DFT results

PBEsol predicts that Cd3MgO4 (P3m1) has a volume per atom of 15 Å³ per atom.
PBE gives an atomically thin sheet of Pd2TeSeS2 (biaxial in-plane strain ε = +2%) a strain energy per atom of 7.205 meV atom⁻¹ and an average in-plane stress σ2D (+ tensile, − compressive) of 1.054 N/m.
PET-MAD-S 1.6 (machine-learned potential) gives GaYN2 (Cm) a modulus of rigidity (Hill average) of 49.57 GPa, a VRH Young's modulus of 131.9 GPa, a Poisson's ratio (Voigt–Reuss–Hill average) of 0.330, a polycrystalline longitudinal sound velocity of 5.941 km s⁻¹, a transverse sound velocity vt of the polycrystalline aggregate of 2.991 km s⁻¹ and a Debye characteristic temperature from elastic data of 414.5 K.
PBE gives CuNi (P4/mmm) (cell parameters taken from AuCu) an in-plane Drude plasma frequency of 4.807 eV, a Drude plasma energy ħω_p along the c axis of 4.788 eV, an orientation-averaged ρλ product of 7.917 10⁻¹⁶ Ω m², a ρλ figure of merit for basal-plane transport of 7.640 10⁻¹⁶ Ω m², a product of resistivity and electron mean free path along the c direction of 8.536 10⁻¹⁶ Ω m² and a Poisson's ratio (Voigt–Reuss–Hill average) of 0.207.
PBEsol gives Mn6GaSn (P-6m2) (spins alternating (0001) planes) (remark: doubtful) an electronic density of states near the Fermi level (within about 0.2 eV) of 0.780 states/eV per atom, a DOS spin polarization near EF of -9.02 %, a maximum site-projected spin moment of 1.923 μB and an energy difference ΔE with respect to the ferromagnetically initialised state of -68.06 meV per Mn atom.
PBEsol gives ruthenium metal (biaxially strained by -1.2% in the (11-20) plane) (remark: without LO-TO splitting) a highest Γ-point phonon frequency of 291 cm⁻¹.
PET-OMAD-S (machine-learned potential) predicts that alpha-aluminum trifluoride has a volume per atom of 11 Å³ per atom. In the lab, AlF3 (R-3c) shows a volume of 10.90 Å³/atom (diffraction).
HSE03 gives vanadium oxyphosphate (P4/n) a calculated smallest direct gap of 3.374 eV.
PBE gives Pb2GeSi5 (Cm) a mass density of 5.132 g/cc, a mean nearest-neighbour distance of 2.490 angstrom, a cell length a of 8.233 angstrom, a b lattice parameter of 8.359 angstrom, a c lattice constant of 5.900 angstrom and a conventional-cell β of 90.62 degrees.
PBE predicts that CrWTaC (P-3m1) (P-3m1 ordered phase, 17% dissimilar pairs) has a volume per atom of 13 Å³ per atom.
PBEsol gives Ta2HfO6 (P-3m1) a ΔEf of -2.8 eV atom⁻¹.
PBE+D4 gives Na6Se2O8FCl (Fm-3m) (cell parameters taken from Na6S2O8FCl) (remark: doubtful) a harmonic mean of the directional hole effective masses of 4.956 m₀.
PBE+U predicts that MnFe2Cs5O6 (I-42d) has a volume per atom of 24 Å³ per atom.
r2SCAN0 gives HfSrSb2Te2 (P4mm) (biaxially strained by -2.25% in the (100) plane) a calculated VBM–CBM gap of 0.0 eV.
PBE gives CrTaN2 (P4/mmm) (spins alternating (110) planes) a volume per atom of 10 Å³ per atom.
PBEsol predicts that WTiC2 (P4/mmm) has an electronic density of states near the Fermi level (within about 0.2 eV) of 0.368 states/eV per atom, a mean Fermi velocity ⟨vF⟩ of 7.129 10⁵ m/s, a modulus of rigidity (Hill average) of 233.2 GPa, a VRH Young's modulus of 569.0 GPa, a single-crystal elastic constant C11 of 632.4 GPa and a single-crystal elastic constant C12 of 256.0 GPa.
optB88-vdW gives Si5C (I-4m2) (uniaxial strain ∥ [001]: -1%) an electronic density of states near the Fermi level (within about 0.2 eV) of 0.024 states/eV per atom, a strain energy per atom of 0.858 meV atom⁻¹ and a uniaxial stress (tension positive) of -1.653 GPa.
PBEsol predicts that Sn2BiKO6 (Fm-3m) (remark: doubtful) has a harmonic mean of the directional hole effective masses of 1.273 m₀.
PBEsol predicts that beta-lutetium disilicate (biaxially strained by +2% in the (010) plane) has a cell length a of 6.880 angstrom, a b lattice parameter of 8.653 angstrom, a c lattice constant of 4.835 angstrom, a mass density of 6.111 g/cc, a mean nearest-neighbour distance of 1.745 angstrom and a minimum first-shell distance around Si of 1.641 angstrom. In the lab, Lu2Si2O7 (C2/m) shows a = 6.762, b = 8.835, c = 4.711 Å (293 K, X-ray diffraction, on the paper's own axes). In the lab, unstrained Lu2Si2O7 (thortveitite type, monoclinic, C2/m) shows a density of 6.23 g/cm³.
r2SCAN predicts that ZnCdO2 (Cmmm) has a mass density of 5.930 g/cc, a mean nearest-neighbour distance of 2.024 angstrom, a cell length a of 7.907 angstrom, a b lattice parameter of 8.748 angstrom, a c lattice constant of 3.397 angstrom and a mean distance d_avg of the 4 nearest atoms from the Cd site of 2.202 angstrom.
rVV10 gives CdAgSb3 (I4mm) (remark: doubtful) an electronic density of states near the Fermi level (within about 0.2 eV) of 0.471 states/eV per atom.
PBEsol gives rutile vanadium(IV) oxide (uniaxial strain ∥ [001]: +1.2%) an average strain perpendicular to the loading direction of -0.340 %.
HSE06@PBE predicts that BiGaO4 (P3_121) (biaxially strained by +3% in the (0001) plane) has a calculated smallest direct gap of 2.409 eV.
MEAM (force field) gives h-Al2Ti (uniaxial strain ∥ [001]: +2.25%) a strain energy per atom of 3.165 meV atom⁻¹ and a uniaxial stress (tension positive) of 2.819 GPa.